DFT results

[r²SCAN+rVV10] WZrS₃Se [P3m1], +2.4% (0001) biaxial strain: calculated band gap = 0.0 eV
[HSE03] elpasolite K2LiScF6 [Fm-3m], at 6 GPa: calculated band gap = 9.1 eV
[HSE06@PBE] ordered Ge₀.₂₅Si₀.₇₅O₂ [Cmmm], -1.6% (001) biaxial strain: calculated band gap = 6.2 eV
[r²SCAN] ScGaO₃ [Pnma], -0.75% uniaxial deformation along [001]: calculated band gap = 4.8 eV
[PBEsol+D3] Ga₆N₅P [Cm]: calculated band gap = 0.0 eV
[GGA-PBEsol] Mn₃Ni₃Sn₂ [Amm2]: calculated band gap = 0.0 eV
[HSE06@PBE] GeY₂Sb₂Te₇ [P3m1]: calculated band gap = 0.8 eV
[rSCAN] SiGe [Pmma], -3% biaxial strain in the (010) plane, other dimensions held: calculated band gap = 0.3 eV; vs measured: Si0.5Ge0.5 (alloy, amorphous): optical gap = 1.43 eV (film, hydrogenated a-Si,Ge:H, about 50 at.% Ge, magnetron sputtered, Tauc plot)
[RPBE] ordered In₀.₅Sc₀.₅N [P3m1], P = 12 GPa: calculated band gap = 0.5 eV
[LDA] NaBiSTe [Pmm2]: calculated band gap = 0.0 eV
[GW (G₀W₀@PBE)] Ba₂ZrTiO₆ [P4mm]: calculated band gap = 3.9 eV; vs measured: Ba2ZrTiO6 (alloy, Pm-3m): band gap = 3.3 eV (diffuse reflectance)
[GGA-PBEsol] delafossite AgInO2 [R-3m], +0.5% biaxial strain in the (0001) plane: calculated band gap = 0.3 eV; vs measured: unstrained AgInO2 (α, delafossite, R-3m): band gap = 1.9 eV